First-principles data

* trigonal MgCd₂SnO₄ in P3m1: r2SCAN ρ 5.656 g/cm^3, nearest-neighbor distance averaged over all atoms 2.125 Å, unit-cell parameter a 3.489 Å, c-axis lattice parameter 12.02 Å, average of the 4 shortest interatomic distances from the Sn site 2.329 Å
* cubic NaBi₂ in Fd-3m: PET-OMAD-S (machine-learned potential) arithmetic mean of the Voigt and Reuss shear moduli 8.12 GPa, Young's modulus (Voigt–Reuss–Hill average) 22.57 GPa, elastic constant C11 39.49 GPa, elastic constant C12 31.28 GPa, elastic constant C44 12.79 GPa, VRH Poisson's ratio 0.389
* hexagonal Cs₂Te in P6₃/mmc: PBE+D3 formation energy -1.03 eV/atom [experiment: Cs2Te (Pnma): formation enthalpy = -1.2486 eV/atom (solution calorimetry)]
* tetragonal InTe, at 6 GPa: PBE ΔV/V_0 -17.21 %
* trigonal RhNi₂Fe₃ in P3m1: PET-OMat-S (machine-learned potential) lowest ω_opt(Γ) (< 0 if imaginary) 130.2 cm-1
* tetragonal LuVHg in I4mm: PBEsol (remark: not the ground state) formation energy 0.10 eV/atom
* trigonal W₂Se₃Te in P-3m1, ordering with P-3m1 symmetry, 24% of pairs unlike: rev-vdW-DF2 (remark: doubtful: it includes the strain energy of another functional's geometry) relative energy taking the P3m1 atomic ordering with 6% unlike-species pairs as zero 1.140 meV atom⁻¹
* rhombohedral WS₂, at 3 GPa: GFN1-xTB (tight binding) volume per atom 16.2 A^3/atom [experiment: WS2 (R3m) at ambient pressure: volume = 17.74 Å³/atom (diffraction)]
* orthorhombic Mo₂PtAg in Pmm2, uniaxially strained by -1.2% along [010]: LDA density of states N(E) averaged over approximately E_F ± 0.2 eV 0.565 states/eV per atom, E(ε) − E(0) 2.925 meV atom⁻¹, longitudinal stress in uniaxial tension (+) or compression (−) -5.143 GPa
* MnRhGe in P-62m: PBEsol formation energy -0.35 eV/atom
* rhombohedral WPtS₄ in R3m: GFN1-xTB (tight binding) (remark: doubtful: it relaxed to a cell whose proportions differ from the given one's by over 8%) density of states N(E) averaged over approximately E_F ± 0.2 eV 0.562 states/eV per atom
* VO₂(B) in C2/m, +4.5% shear, axes [010] and [100]: PBE nearest-neighbor distance averaged over all atoms 1.815 Å, shortest O–neighbor distance in the first coordination shell 1.700 Å, longest center-to-vertex distance in the O coordination polyhedron 2.109 Å
* cubic Ti₃Ga in Fm-3m: r2SCAN calculated bandgap energy 0.00 eV
* tetragonal In₂BAlN₄ in I-4: PW91 volume per atom 11.6 A^3/atom
* tetragonal RbH₈InN₄ in P4/n: HSE06@PBE calculated smallest valence-to-conduction band gap at the same k-point 4.013 eV
* MnFePtCo in P4mm: PBEsol net spin moment 2.13 Bohr magnetons per atom
* monoclinic TaNbV₂O₁₀ in Pm, +1.12% shear, axes [010] and [100]: PW91 (remark: doubtful) CBM effective mass 1.43 m_e
* monoclinic HfTi₂TaO₈ in Pm, using the HfTi₂VO₈ cell parameters: PBEsol density of states N(E) averaged over approximately E_F ± 0.4 eV 0.415 states/eV per atom, spin polarisation near the Fermi level 30.76 %, largest on-site spin moment 0.239 Bohr magnetons
* rhombohedral Nb₄C₃ in R3m: PBE formation energy -0.55 eV/atom
* orthorhombic Pb₃ZrTi₂O₉ in Pmm2, (001) biaxial strain, ε = +2%: r2SCAN longest center-to-vertex distance in the Ti coordination polyhedron 2.056 Å, out-of-plane strain normal to (001) -3.303 %
* monoclinic Ni₃Fe in C2/m, (001) biaxial strain, ε = +1%: EAM (force field) volume per atom 11.2 A^3/atom [experiment: unstrained Ni3Fe (Pm-3m): volume = 11.14 Å³/atom (diffraction)]
* B2 ScIr in Pm-3m: PET-OMAD-S (machine-learned potential) (remark: without LO-TO splitting) highest optical phonon frequency at Γ 211 cm-1
* trigonal GdScO₃ in P3m1, using the LaScO₃ cell parameters: PBE nearest-neighbor distance averaged over all atoms 2.188 Å, average of the 6 shortest interatomic distances from the Gd site 2.386 Å
* SnPtS₂Se₂, isolated sheet, in-plane uniaxial ε = +0.5%, ⊥ shortest lattice translation: r2SCAN unit-cell parameter a 3.686 Å, cell parameter along the b axis 6.400 Å, nearest-neighbor distance averaged over all atoms 2.477 Å, thickness between the outermost atoms 2.893 Å, shortest Se–neighbor distance in the first coordination shell 2.501 Å, longest center-to-vertex distance in the Se coordination polyhedron 2.690 Å
* TaCrCo2B2 in P-62m: PBE largest on-site spin moment 0.960 Bohr magnetons
* tetragonal MnFePt₆ in P4/mmm: PET-OMat-S (machine-learned potential) formation energy -0.29 eV/atom
* cubic NbAs in Fm-3m: PBEsol formation energy -0.28 eV/atom
* hexagonal NaBe₃FeF₉ in P-6c2: r2SCAN net spin moment 0.29 Bohr magnetons per atom
* Hf4Ti2C3N3 in Pm, +6.75% shear strain between [001] and [010]: TPSS calculated bandgap energy 0.00 eV
* monoclinic Pd₅Ge₂Si₃ in C2/m: MACE-MPA-0 (machine-learned potential) incompressibility 78 GPa
* orthorhombic Ta₃WO₈ in Cmmm: r2SCAN formation energy -2.61 eV/atom
* hexagonal Sc₂Ni₂N₃Cl₃ in P-6m2: PBE volume per atom 15.2 A^3/atom